Computed values

A neutral sulfur interstitial in GaIn3S4Te2 (Cm) (30-atom supercell, elemental reference states) was studied in PET-MAD-S 1.6 (machine-learned potential), where its defect formation enthalpy ΔHf equals 0.18 eV.
Within DFT-PBEsol, a neutral tellurium vacancy defect (8-fold site) in CsMnTe2 (P-1) (32-atom host supercell) (remark: doubtful: the moment doesn't fit the electron count, so bands are partly filled on this k-mesh) is found to have a total spin moment ms of the cell of 1.533 μ_B and a maximum atom-resolved spin moment of 3.828 μ_B.
Substitutional silver in Au (12.5% Ag doping) was studied in DFT-r2SCAN, where its lattice parameter a equals 4.120 Å, its average nearest-neighbor distance at the 12-coordinate dopant site equals 2.913 Å and its volume change per atom equals -0.279 %.
A thin (110)-oriented layer of CsS3Sn (around 7 Å in thickness) was studied in DFT-PBEsol, where its valence band maximum below the vacuum level equals 5.09 eV.
Within PET-OMAD-S (machine-learned potential), BiPd12SbY2 (I4/mmm) is found to have an isotropic shear modulus μ (Hill approximation) of 57.25 GPa, an E_Hill of 152.0 GPa, a frequency of the highest optical mode at Γ in the computed cell of 193.7 cm⁻¹, an YPd6Sb–YPd6Bi mixing energy (P4/mmm endmembers as reference) of 0.331 meV atom⁻¹, a Poisson's ratio (Voigt–Reuss–Hill average) of 0.328 and a speed of sound (longitudinal, polycrystalline) of 4.453 km s⁻¹.
Within PBEsol+SOC, AlPtU (P-62m) is found to have a mean density of states in a window of roughly ±0.4 eV centred on EF of 1.715 states/eV per atom, a maximum atom-resolved spin moment of 1.520 μ_B and a magnitude of the largest atomic orbital magnetic moment of 1.854 μ_B. In the lab, it shows an ordered moment of 1.18 μB (for U, 2 K, polarised neutron diffraction in 9.6 T).
Within PET-OMat-S (machine-learned potential), AsCoMg(010) (Pnma) (thickness t = 7.9 Å) is found to have a specific surface energy of 1.02 J/m².
Within rVV10, a two-dimensional crystal of Pt2Se10Sn2Ti (C2/m) (layer count 1) (remark: doubtful: the gap is so narrow that the bands may be crossed or inverted) is found to have a calculated VBM–CBM gap of 0.09 eV.
Within DFT-HSE06, Mg3Pb12S10Se3Te2 (Cm) (close dopant pair) is found to have a lattice parameter a of 7.307 Å, a b lattice parameter of 12.65 Å, a unit-cell edge length c of 17.44 Å and a minimum distance between the two tellurium atoms of 4.217 Å.
Se4V3 (C2/m) was studied in DFT (LDA), where its magnetic moment per atom equals 0.28 μB per atom.
ordered ZrIn0.5Ga0.5 (P4/mmm) was studied in DFT-r2SCAN, where its mean density of states in a window of roughly ±0.4 eV centred on EF equals 0.550 states/eV per atom.
N4Nb3O4Ta (C2) was studied in DFT-r2SCAN, where its CBM effective mass equals 0.41 m_e.
CsLiPbSe2(110) (C2/m) (thickness t = 8.6 Å) was studied in DFT (LDA) (remark: doubtful: it includes the strain energy of another functional's geometry), where its specific surface energy equals 0.33 J/m².
Within DFT-r2SCAN, C4Ta3Ti(100) (I4/mmm) (thickness t = 11.0 Å) is found to have an average nearest-neighbor distance of 2.156 Å, a slab thickness d between the centres of the outermost atoms of 8.984 Å and a separation of the closest pair of atoms of 2.073 Å.
Within PET-MAD-S 1.6 (machine-learned potential), ScZn4Zr5(110) (P4/mmm) (thickness t = 6.9 Å) is found to have a specific surface energy of 1.77 J/m².
C5Mo2Si3 (Cm) was studied in DFT-PBEsol, where its mean density of states in a window of roughly ±0.4 eV centred on EF equals 0.400 states/eV per atom.
Co3Pd2 (P3m1) was studied in PBEsol+DMFT, where its maximum long-time d-shell magnetic moment in the paramagnetic phase equals 1.684 μ_B and its largest instantaneous d-shell magnetic moment equals 1.917 μ_B.
Within PET-OMat-S (machine-learned potential), Co2FeNi2 (I4mm) is found to have a lowest q = 0 optical phonon frequency ν_opt (minus sign if imaginary) of 116.6 cm⁻¹.
Within DFT-PBEsol, AlFe3Ga (R-3m) is found to have a mean density of states in a window of roughly ±0.2 eV centred on EF of 0.720 states/eV per atom, a degree of spin polarisation around EF of -33.61 % and a maximum atom-resolved spin moment of 1.856 μ_B.
Li2Pb2S3 (C2/m) was studied in LAK (remark: doubtful: it includes the strain energy of another functional's geometry), where its formation energy equals -1.08 eV atom⁻¹.
Ag2Ca3Zn(110) (P4/mmm) (thickness t = 10.2 Å) was studied in DFT (LDA), where its calculated VBM–CBM gap equals 0.00 eV.
Within DFT-r2SCAN, AlAu6GaSr4 (Fmm2) is found to have a formation energy of -0.75 eV atom⁻¹.
Within DFT-PBEsol, Cu2O(101) (P43212) (thickness t = 3.5 Å) is found to have a mean density of states in a window of roughly ±0.2 eV centred on EF of 0.718 states/eV per atom.
Within OFR2, InMnMoO6Sc (R3) is found to have a magnetic moment per atom of 0.70 μB per atom.